Computed values

Within HISS, Ca_Sr in Ga4Ir2RuSr [R-3m] (1-in-4 replacement) is found to have an electronic density of states near the Fermi level (within about 0.4 eV) of 0.253 states/eV per atom. Within HSE03, Al_i (q = 0) in Al3InZn4Sr2 [P-4m2] (30-atom supercell) is found to have an electronic density of states near the Fermi level (within about 0.4 eV) of 0.291 states/eV per atom. Sn2Al2GaRhSc3(010) [Amm2] (d_slab = 17.9 Å) was studied in r²SCAN, where its electronic density of states near the Fermi level (within about 0.2 eV) equals 0.366 states/eV per atom. Within r2SCAN+D3(BJ)-ATM, Vac_Y (q = 0) (next to 4 Bi and 2 Sb) in Y4SbBi3 [P2/c] (32-atom supercell) is found to have an electronic density of states near the Fermi level (within about 0.4 eV) of 0.298 states/eV per atom. A (110) film of Pt3Pd2 (about 8 Å thick ({100} on the underlying cubic axes), with Ni for the outermost Pd) was studied in r²SCAN, where its total magnetic moment per atom equals 0.5 μB/atom. Pt7ZrSi2 [I4/mmm] was studied in optPBE-vdW (remark: doubtful: it includes the strain energy of another functional's geometry), where its formation energy from the elements equals -0.8 eV/atom. Within MS-PBEl, the (0001) surface of Pt7Pd2 [P-31m] (6.8 Å film) (remark: doubtful: it includes the strain energy of another functional's geometry) is found to have a specific surface energy of 1.7 J/m². Ru7Nb6Ta [C2/m] was studied in GGA-PBEsol, where its K_0 equals 255 GPa. Ga4Ti2Ca [I4/mmm] was studied in HSE, where its electronic density of states near the Fermi level (within about 0.4 eV) equals 0.561 states/eV per atom. Within PET-OMat-S (machine-learned potential), fluorite protactinium(IV) oxide(110) (d_slab = 9.5 Å) is found to have a specific surface energy of 1.1 J/m². IrRbTe2(11-20) [R-3m] (d_slab = 8.2 Å) was studied in GGA-PBEsol, where its E_vac − E_VBM equals 3.4 eV. Within DFT-LDA, cubic palladium diselenide(001) (d_slab = 9.3 Å) is found to have an electron work function of 5.2 eV. Experimentally, PdSe2 (puckered pentagonal layered, Pbca) has a work function of 4.88 eV (film, 20 layers, Kelvin probe force microscopy).